Computed values

Within r²SCAN+U+rVV10, Mg2MnF6 (P42/mnm) (remark: the magnetic order is undecided) is found to have a magnetic moment of 0.56 μB/atom.

Within r²SCAN+rVV10, PbLu2Te4 (P2/m) is found to have a density of 7.43 g/cm³, an energy above competing phases of 37 meV/atom and a cohesive energy of 4.40 eV/atom.

In the lab, CsFe2As2 (I4/mmm) shows a band gap of 0 eV (122-type iron pnictide, metallic, no gap). Within r²SCAN+DMFT at 600 K with no U on the anions and a fixed double counting, CsFe2As2 (I4/mmm) (remark: as a metal, which may be false) is found to have a daylight transmittance of a metal's 10 nm film by DMFT of 49 %, a paramagnet's gap in DMFT's optics of 0.0 eV, a weight of the conductivity under 0.5 eV by DMFT, as a share of the bands' of 74 %, an absorption coefficient at 5000 nm by DMFT of 14.9 per μm, a reflectance at 5000 nm by DMFT of 63 % and a solar absorptance of a flat surface by DMFT of 60.1 %.

Within r²SCAN, by a search for non-collinear orders, D8₈ Mn5Si3 is found to have a net moment with spins free to turn of 14.02 μB per formula unit.

Sb2TeSe2 (Pnma, no. 62) was studied in r2SCAN, where its electronic permittivity by r2SCAN equals 19.49.

When AlOs (Pm-3m) is measured, the density is 13.288 g/cm³ (X-ray). AlOs (Pm-3m, no. 221) was studied in r2SCAN, where its density equals 13.40 g/cm³, its energy above competing phases equals 30 meV/atom, its cohesive energy equals 6.30 eV/atom and its states at Fermi level equals 0.62 per eV per atom.

wurtzite-derived Mg2PN3 was studied in r²SCAN's bands fitted to HSE06's (with spin-orbit coupling), where its band gap of the bands used, in HSE06 with spin-orbit coupling equals 5.09 eV.

Within r2SCAN, ordered TiSb0.5P0.5 (P63/mmc, no. 194) is found to have a density of 5.72 g/cm³, an energy above competing phases of -62 meV/atom, a cohesive energy of 4.83 eV/atom and a states at Fermi level of 0.35 per eV per atom.

Within r2SCAN, the (201) facet of IrScGe (Pnma, no. 62) is found to have a surface energy of 1.76 J/m2.

NaInS2 (I-42d) was studied in r²SCAN+rVV10, where its bulk modulus equals 29 GPa.

Within DD-RSH-CAM with spin-orbit coupling, Mg2HgSeS2 (Cmc21) is found to have a theoretical band gap of 3.36 eV.

Within r2SCAN, the (110) facet of Zn3PdSc4 (P4/mmm, no. 123) is found to have a work function of 3.82 eV.

CrTiC2 (P63/mmc, no. 194) was studied in PBEsol, where its bulk modulus equals 315 GPa.

Within r²SCANh, Al2GeO5 (Cmcm, no. 63) is found to have a volume of 9.8 Å³/atom.

Within r2SCAN, the (112) facet of Mg2GeS4 (I-4, no. 82) is found to have a surface energy of 0.59 J/m2.

GaCuTeS (Cc, no. 9) (temperature: 300) was studied in Boltzmann equation in r²SCAN+rVV10, where its mean lattice thermal conductivity at 300 K by the Boltzmann equation in r2SCAN equals 8.84 W/(m K), its lattice thermal conductivity in its worst direction at 300 K by the Boltzmann equation in r2SCAN equals 7.82 W/(m K), its ratio of the best direction's lattice thermal conductivity to the worst's at 300 K by the Boltzmann equation in r2SCAN equals 1.27, its mean width of the phonons, as a share of their frequency, at 300 K by the Boltzmann equation in r2SCAN equals 1.67 % and its share of the lattice thermal conductivity that is tunnelling between modes at 300 K by the Boltzmann equation in r2SCAN equals 0.86 %.

The (101) facet of AlK2HF4 (P4/mmm, no. 123) was studied in r2SCAN, where its surface energy equals 0.38 J/m2.

Within r²SCAN+rVV10, MgCaBaSb2 (Cmc21, no. 36) is found to have a density of 4.47 g/cm³, an energy above competing phases of -46 meV/atom and a cohesive energy of 3.53 eV/atom.

Within r²SCAN, at 300 K with vibrations, V2AlC MAX phase (P63/mmc) is found to have a volume at 300 K with vibrations by r2SCAN of 11.94 Å³ per atom.

wolframite-type WMgO4 (P2/c, no. 13) was studied in r²SCAN+U, where its share of the heat-carrying phonons' scattering that is by four-phonon collisions at 300 K by the Boltzmann equation in r2SCAN+U equals 3.9 %.

Within r²SCAN+rVV10, CdBi2O2Se2 (P42/nmc, no. 137) is found to have a formation energy of -0.99 eV/atom.

Within r2SCAN, MgSc2N (P63/mmc, no. 194) is found to have a root-mean-square Fermi velocity of 3.17 10⁵ m/s, a plasma frequency along a of 3.18 eV, a plasma frequency along b of 3.18 eV and a plasma frequency along c of 0.53 eV.

Within r²SCAN+rVV10, Ga3Te (R-3m) is found to have a shear modulus of 22 GPa and a Young's modulus of 59 GPa.

AuY (Cmcm, no. 63) was studied in r2SCAN, where its shear modulus equals 16 GPa and its Young's modulus equals 47 GPa.